First-principles data

Crystal; Space group; System; Method; Remark; Resistivity ρ at 300 K [μΩ·cm]; expt.
hafnium vanadium indium nitride (HfVInN); No. 164; lattice fixed to that of HfTiInN; r²SCAN; -; 67; -
vanadium molybdenum silicide (V2MoSi2); No. 127; -; r²SCAN; -; 57; -
Zr-Ta-Ir compound ZrTaIr6; No. 123; -; r²SCAN; -; 9; -
Mg3AuAg2; P4/mmm; -; r²SCAN; -; 5; -
Pd; Fm-3m; -0.8% uniaxial strain along [111]; r²SCAN; -; 9; unstrained Pd (fcc, Fm-3m): resistivity = 10.8 μΩ cm (273 K)
TiTa3C2P2; P3m1; on the lattice of TiV3C2P2; PBEsol; -; 9; -
Ti-Mo-Ir compound TiMo2Ir; No. 216; -; r²SCAN; -; 47; -
Ru-Ir compound RuIr3; No. 139; -; PBEsol; -; 5; -
yttrium scandium rhodium silicide (Y3Sc3RhSi2); No. 189; -; PBEsol; doubtful; 307; -
Zr3RhAl3Sn2; P-62m; -; PBEsol; doubtful; 280; -
Zr2CS MAX phase; -; under biaxial strain of +1.5% in the (10-10) plane; r²SCAN; -; 18; unstrained Zr2CS (211 MAX phase, hexagonal, P63/mmc): resistivity = 176 μΩ cm (ceramic, 99.2% dense, 293.15 K, four-probe)
Sc-Ti-Ag compound ScTiAg; No. 129; -; PBEsol; -; 42; -
titanium germanide (Ti2Ge); No. 189; -; r²SCAN; -; 36; -
Ir-Cu-Zn compound IrCuZn4; No. 123; -; PBEsol; -; 18; -
niobium molybdenum boride (NbMoB2); No. 26; -; PBEsol; -; 23; -
Ti-Pd compound TiPd3; No. 139; -; r²SCAN; -; 14; -
scandium hafnium oxide (ScHfO); No. 129; -; r²SCAN; -; 82; -
Ti-W-Ir compound TiWIr6; No. 123; -; r²SCAN; -; 9; -
Pt-Ag-Cu compound PtAgCu; No. 107; lattice fixed to that of AuAgCu; PBEsol; -; 4; -
titanium tungsten nitride (Ti2W3N5); No. 187; -; r²SCAN; -; 48; -
calcium copper silver silicide (CaCuAgSi2); No. 119; -; PBEsol; -; 8; -
Ti3V3C4Si2; No. 156; -; PBEsol; -; 19; -
vanadium silicide (V3Si2); No. 127; -; PBEsol; -; 70; -
barium titanium ruthenium arsenide (BaTiRuAs2); No. 119; -; r²SCAN; -; 52; -